## Ag$_{3}$AuIn$_{4}$N$_{4}$I$_{4}$ [C2, monoclinic], uniaxially strained by -1.2% along [010]
PBE results
cell parameter a: 7.794 Å
b lattice parameter: 12.84 Å
lattice parameter c: 7.997 Å
ρ: 6.407 g/cm3
mean NN distance: 2.333 Å
shortest Au–neighbor distance in the first coordination shell: 2.102 Å

## VMn$_{2}$Al [P4$_{2}$/mmc, tetragonal]
r2SCAN results
remark: doubtful
DOS within ~0.4 eV of E$_{F}$: 0.577 states/eV per atom
largest atomic spin magnetic moment: 2.609 μB
measured: VMn2Al (L21, Fm-3m): ordered moment 1.5 μB (for Mn, 298 K, neutron powder diffraction)

## 2H delafossite copper aluminum oxide, +2% isotropic strain within the (0001) plane
PBEsol results
cell volume per atom: 10.3 A^3/atom
measured: unstrained CuAlO2 (P63/mmc): volume 9.99 Å³/atom (diffraction)

## Si$_{2}$CN$_{4}$ [Aea2, orthorhombic], +3.6% isotropic strain within the (001) plane
GFN1-xTB (tight binding) results
cell volume per atom: 15.0 A^3/atom

## TlCu$_{4}$Se$_{3}$ [P4/mmm, tetragonal]
r2SCAN results
calculated band-gap energy: 0.00 eV

## AgAlTe$_{2}$ (silver aluminum telluride) [I$\bar{4}$2d, tetragonal]
HSE06@PBE results
calculated band-gap energy: 1.86 eV
measured: band gap 2.27 eV (chalcopyrite, 300 K)

## ZrSi$_{3}$O$_{8}$ [P$\bar{4}$m2, tetragonal], at 12 GPa
PBE results
cell parameter a: 3.566 Å
lattice parameter c: 9.157 Å
ρ: 4.328 g/cm3
mean NN distance: 1.772 Å
Si-site bond length averaged over the 6 nearest neighbours: 1.788 Å

## HfSnS$_{4}$ [R$\bar{3}$m, rhombohedral]
SevenNet-0 (machine-learned potential) results
C$_{44}$: 27.33 GPa
polycrystalline Poisson's ratio ν (Hill average): 0.397
longitudinal sound velocity v$_{l}$ (polycrystalline): 4.512 km/s
transverse sound velocity v$_{t}$ of the polycrystalline aggregate: 1.862 km/s
Debye temperature from elastic constants: 226.9 K

## RbSrLaTeO$_{6}$ [F$\bar{4}$3m, cubic], -0.8% isotropic strain within the (111) plane
PBE results
remark: doubtful: the cells may differ in a second way, such as a distortion that only some of them made, so their differences needn't come from the stated change
cell volume per atom: 16.3 A^3/atom

## zinc-blende Si$_{0.5}$Ge$_{0.5}$ [F$\bar{4}$3m, cubic]
r2SCAN results
cell parameter a: 5.544 Å
ρ: 3.925 g/cm3
mean NN distance: 2.401 Å

## hcp La [P63/mmc], -1.6% biaxial strain in the (0001) plane
r2SCAN results
calculated band-gap energy: 0.00 eV
measured: unstrained La (fcc, Fm-3m): band gap 0 eV (a metal, no gap)

## Pb$_{2}$SbPO$_{6}$ [Pmm2, orthorhombic]
PBEsol results
ρ: 7.520 g/cm3
mean NN distance: 1.927 Å
cell parameter a: 4.113 Å
b lattice parameter: 7.304 Å
lattice parameter c: 4.874 Å
P-site bond length averaged over the 5 nearest neighbours: 1.762 Å

## Ir5Sn7 [I4mm], +3% uniaxial strain along [001]
PBE results
cell volume per atom: 20.8 A^3/atom

## Sn$_{3}$PbGe$_{4}$Si$_{4}$ [Cm, monoclinic], uniaxially strained by +1% along [010]
r2SCAN results
remark: doubtful: the gap is so narrow that the bands may be crossed or inverted
calculated band-gap energy: 0.08 eV

## Al$_{8}$NAs$_{4}$Sb$_{3}$ [P3m1, trigonal]
PBEsol results
formation energy per atom: -0.21 eV/atom

## Ba$_{3}$Ti$_{2}$SnO$_{9}$ [P4/mmm, tetragonal]
optB88-vdW results
m$_{e}$*: 0.66 m₀

## ordered In$_{0.5}$Ga$_{0.5}$S$_{0.5}$Te$_{0.5}$ [Pm, monoclinic], +2.4% (001) biaxial strain, out-of-plane dimension fixed
PBE results
calculated smallest valence-to-conduction band gap at the same k-point: 0.950 eV

## Hg$_{2}$ZnS$_{2}$Se [P3m1, trigonal]
PET-OMAD-S (machine-learned potential) results
remark: without LO-TO splitting
highest optical phonon frequency at Γ: 289 cm-1

## WSiC$_{2}$ [P6$_{3}$mc, hexagonal], +3% (0001) biaxial strain, out-of-plane dimension fixed
LDA results
DOS within ~0.2 eV of E$_{F}$: 0.486 states/eV per atom

## AgIn5Te8 [C2]
PBEsol results
cell parameter a: 8.783 Å
b lattice parameter: 12.37 Å
lattice parameter c: 8.799 Å
ρ: 5.913 g/cm3
mean NN distance: 2.780 Å
conventional-cell β: 90.21 deg

## MgLu$_{2}$S$_{4}$ thiospinel, +2.4% isotropic strain within the (001) plane
PBEsol results
elastic strain energy: 5.851 meV/atom
mean biaxial stress (tension positive): 1.699 GPa

## PbVO3 [P4mm], spins alternating (110) planes
PBEsol results
largest atomic spin magnetic moment: 0.624 μB
energy relative to the ferromagnetically initialized configuration: -16.33 meV per V atom

## ordered Ga$_{0.25}$Al$_{0.75}$As$_{0.75}$Sb$_{0.25}$ [Pmm2, orthorhombic]
GFN1-xTB (tight binding) results
cell volume per atom: 23.1 A^3/atom

## TiTa$_{2}$NbCo$_{8}$ [R3m, rhombohedral], uniaxially strained by +0.8% along [0001]
PBEsol results
cell volume per atom: 12.1 A^3/atom